First-principles data

With HSE06+D3(BJ), we obtain for monoclinic W₄S₄Te₃Se (space group Cm) (uniaxial strain ε = -0.8% along [010]) a computed bandgap energy of 0.38 eV. Calculations on monoclinic Te₂SeSO₈ (space group Cm) with r2SCAN yield a computed bandgap energy of 3.31 eV. With HSE06@PBE, we obtain for PtS (space group P42/mmc) a computed bandgap energy of 1.54 eV. In experiments on it, the band gap is 0.64 eV (thermal gap). Calculations on rhombohedral Cd₂Zn₃Se₃Te₂ (space group R3m) (in the unit cell of Hg₂Zn₃Se₃Te₂) with GW (G0W0@r²SCAN) yield a computed bandgap energy of 0.98 eV. With optB88-vdW, we obtain for PdO2F5 (space group P1) (at 0.5 GPa) a computed bandgap energy of 0.00 eV. Calculations on NpNi2Ge2 (space group I4/mmm) with HSE12s (remark: not the ground state) yield a computed bandgap energy of 0.00 eV. Calculations on SrMgLiSi2 (space group P42/mmc) with HSE06 yield a computed bandgap energy of 0.00 eV. With r2SCAN, we obtain for TlSe-type InGaTe₂ (space group I4/mcm) (remark: doubtful: the gap is so narrow that the bands may be crossed or inverted) a computed bandgap energy of 0.06 eV. With r²SCAN+D3(BJ), we obtain for MgBr2 (space group Fm-3m) a computed bandgap energy of 2.68 eV. When MgBr2 (P-3m1) is measured, the band gap is 8.2 eV. With HSE06, we obtain for monoclinic Mg₃Zn₄Te₇ (space group Cm) (in the unit cell of Cd₃Zn₄Te₇) a computed bandgap energy of 2.46 eV. Calculations on trigonal LaLuO₃ (space group P3m1) (ε_biax = -1.6% in the (112̄0) plane) with HSE06@PBE yield a computed bandgap energy of 5.92 eV. Experiment gives LaLuO3 (Pnma) an optical gap of 5.6 eV (at an unstated temperature, on a single crystal). Calculations on tetragonal SrPtGa₂Si (space group I4mm) (pressurized to 2.5 GPa) with HLE17 yield a computed bandgap energy of 0.00 eV. With HSE06@PBE, we obtain for tetragonal SnSi₇ (space group I4̄2m) (in the unit cell of GeSi₇) a computed bandgap energy of 0.87 eV. Calculations on orthorhombic SrCaNb₂O₆ (space group Pmn2₁) with LDA yield a computed bandgap energy of 0.00 eV. Calculations on cubic SiCl₄ (space group I4̄3m) with DD-r²SCANH yield a computed bandgap energy of 10.16 eV. With HSE06, we obtain for CoNiAg2Al6 (space group Amm2) a computed bandgap energy of 0.00 eV. Calculations on alpha-Fe (up-up-down magnetic order) with WC yield a computed bandgap energy of 0.00 eV. In experiments on Fe (Im-3m), the band gap is 0 eV (a metal, no gap). With PBEsol, we obtain for tetragonal Ti₆MnCo (space group I4/mmm) (pressurized to 3 GPa) a computed bandgap energy of 0.00 eV. Calculations on orthorhombic Ti₃TaCo₄Ga₄ (space group Pmm2) with HISS yield a computed bandgap energy of 0.00 eV. Calculations on Co2CuAl3 (space group P4/mmm) (+0.75% biaxial strain in the (100) plane) with HSE06 yield a computed bandgap energy of 0.00 eV. With PBEsol, we obtain for orthorhombic Y₂TaN₃O (space group Immm) (remark: doubtful: the gap is so narrow that the bands may be crossed or inverted) a computed bandgap energy of 0.10 eV. With vdW-DF-cx, we obtain for orthorhombic AgC₂N₃ (space group Pnma) (ε_biax = +2.4% in the (100) plane) a computed bandgap energy of 3.60 eV. With evGW0@r²SCAN, we obtain for cubic perovskite PbSnO₃ a computed bandgap energy of 3.08 eV. In experiments on PbSnO3 (Fd-3m), the band gap is 2.8 eV (powder, UV-vis diffuse reflectance). Calculations on monoclinic Cs₂Se₅ (space group C2/m) with HSE06 yield a computed bandgap energy of 1.70 eV.